## TaWGa6 (space group C2/m)
WC results
computed energy gap: 0.00 eV

## InTe (indium(II) telluride) (space group P-6m2), (0001) in-plane biaxial strain of -0.75%
PBE0 results
computed energy gap: 1.62 eV
observed: unstrained InTe (I4/mcm): band gap = 0.22 eV (polycrystal, optical absorption)

## Ni4Cd3Ge3 (space group P2/m), P = 10 GPa
r2SCAN results
computed energy gap: 0.00 eV

## Ge2PtS3Se3, nanosheet
HSE06@PBE results
computed energy gap: 1.14 eV

## Li2TaSbO6 (space group R3), +1% biaxial strain in the (0001) plane
r2SCAN results
computed energy gap: 3.80 eV

## BCT-zinc(II) oxide, (001) in-plane biaxial strain of +2%
HSE06@PBE results
computed energy gap: 2.47 eV
observed: unstrained ZnO (phase not stated): band gap = 3.2 eV (probably optical gap)

## LaPb3 (space group Pm-3m), using the LaSn3 cell parameters
PBE results
computed energy gap: 0.00 eV
observed: unstrained LaPb3 (Pm-3m): band gap = 0 eV (a metal, no gap)

## K3ClI2 (space group P-3m1), (11-20) in-plane biaxial strain of +2.4%
r2SCAN results
computed energy gap: 4.29 eV

## HfTi2S5Se (space group P3m1), using the HfZr2S5Se cell parameters
HSE06 results
computed energy gap: 0.73 eV

## YSc2In2N5 (space group R3m), +2% biaxial strain in the (0001) plane, other dimensions held
PBEsol results
computed energy gap: 1.24 eV

## Sr2ScNbO6 (space group P4/mmm)
HSE06 results
computed energy gap: 1.91 eV

## Pb3WO5BrCl (space group Cmcm), (010) in-plane biaxial strain of -3%
r2SCAN results
computed energy gap: 2.54 eV